{"formula": "ordered Mg0.5Zn0.5O", "sg": "No. 115", "xc": "LDA", "lattice parameter a [angstrom]": 3.216, "c lattice constant [angstrom]": 4.430}
{"formula": "ordered AlP0.5As0.5", "sg": "No. 160", "case": "(11-20) slab, 7.9 Å thick film", "xc": "PBE+D3", "E_vac − E_VBM [eV]": 5.5}
{"formula": "MoRuNi", "sg": "No. 12", "xc": "r²SCAN", "average volume per atom [Å3/atom]": 13}
{"formula": "YSc2N3", "sg": "No. 71", "case": "(001) slab, 9.8 Å thick film", "xc": "GGA-PBEsol", "E_vac − E_VBM [eV]": 3.6}
{"formula": "skippenite (Bi2Se2Te)", "sg": "R-3m", "case": "sheet, 1 layer", "xc": "HSE06@PBE", "theoretical VBM–CBM gap [eV]": 1.7, "experimental value": "bulk Bi2Se2Te (alloy, R-3m): band gap 0.25 eV (ARPES at 10-80 K)"}
{"formula": "InGaAl6N8", "sg": "No. 6", "case": "neutral nitrogen vacancy (site 4 of 8), 32-site supercell", "xc": "GGA-PBEsol", "remark": "doubtful", "theoretical maximum bandgap in the neighbourhood of the Fermi energy [eV]": 2.197}
{"formula": "Mg2STe", "sg": "P3m1", "xc": "PET-OMAD-S (machine-learned potential)", "average volume per atom [Å3/atom]": 27}
{"formula": "Co2P", "sg": "Pnma", "case": "(001) surface, 6.5 Å film", "xc": "GGA-PBEsol", "mean NN distance [angstrom]": 2.166, "film thickness (nucleus to nucleus) [angstrom]": 5.030, "closest atom–atom distance [angstrom]": 2.124}
{"formula": "LiTiO2", "case": "(001) film, ~8 Å thick", "xc": "GGA-PBEsol", "DOS within ~0.2 eV of EF [states/eV per atom]": 0.235}
{"formula": "In2GaAlP4", "sg": "No. 160", "case": "neutral antisite phosphorus on the gallium sublattice, 32-atom cell, chemical potentials of the pure elements", "xc": "r²SCAN", "remark": "doubtful: it includes the strain energy of another functional's geometry", "E_f [eV]": 2.8}
{"formula": "HfTi4S3Se7", "sg": "No. 156", "case": "phosphorus-on-sulfur substitution (site 3 of 3), doped with 16.7% phosphorus", "xc": "r²SCAN+D3(BJ)", "DOS within ~0.4 eV of EF [states/eV per atom]": 0.244}
{"formula": "TiVO4", "sg": "No. 65", "case": "(100) slab, 13.0 Å thick film", "xc": "PW91", "remark": "doubtful: it includes the strain energy of another functional's geometry", "surface formation energy [J m-2]": 0.3}
{"formula": "SnGe2O6", "sg": "No. 15", "xc": "GGA-PBEsol", "average volume per atom [Å3/atom]": 13}
{"formula": "Sc2InAlO6", "sg": "R3", "case": "Ce substituting for Sc (site 1 of 2), 1 in 8", "xc": "GGA-PBEsol", "lattice parameter a [angstrom]": 5.309, "c lattice constant [angstrom]": 13.88, "average distance from the dopant site to its 6 nearest neighbors [angstrom]": 2.304, "volumetric strain based on volume per atom [%]": 2.833}
{"formula": "TaNbN2", "sg": "P-6m2", "case": "(11-20) surface, 4.4 Å film", "xc": "PET-OMAD-S (machine-learned potential)", "surface formation energy [J m-2]": 3.0}
{"formula": "Co3PdSi4", "sg": "R3", "case": "neutral Si vacancy (next to 6 Co, 1 Pd and 6 Si), 32-atom cell, from the pure elements", "xc": "PET-OMat-S (machine-learned potential)", "E_f [eV]": 1.0}
{"formula": "TaNbW2O8", "sg": "No. 35", "case": "(010) slab, 3.5 Å thick film", "xc": "r²SCAN", "electron affinity (EA) [eV]": 5.0}
{"formula": "A-lanthanum sesquioxide", "case": "(0001) slab, 12.1 Å thick film", "xc": "vdW-DF2", "E_vac − E_VBM [eV]": 5.8}
{"formula": "TaNbO5", "sg": "P2/m", "xc": "GGA-PBE", "E_form [eV per atom]": -2.7}
{"formula": "Y3AlN4", "sg": "No. 166", "case": "(11-20) slab, 6.7 Å thick film", "xc": "HSEsol", "electron affinity (EA) [eV]": 1.6}
{"formula": "ordered In0.5Al1.5O3", "sg": "No. 146", "xc": "SCAN", "remark": "doubtful: it includes the strain energy of another functional's geometry", "E_form [eV per atom]": -3.0}
{"formula": "NiFe", "sg": "No. 166", "case": "(11-20) slab, 5.0 Å thick film", "xc": "GGA-PBE", "net magnetic moment μ [μ_B/atom]": 1.7}
{"formula": "monoclinic nickel tungsten oxide", "case": "(001) slab, 9.9 Å thick film", "xc": "GGA-PBE", "E_vac − E_VBM [eV]": 6.6}
{"formula": "hcp Re", "sg": "P63/mmc", "case": "(11-20) surface, 6.9 Å film", "xc": "r²SCAN", "remark": "doubtful: it includes the strain energy of another functional's geometry", "surface formation energy [J m-2]": 3.4}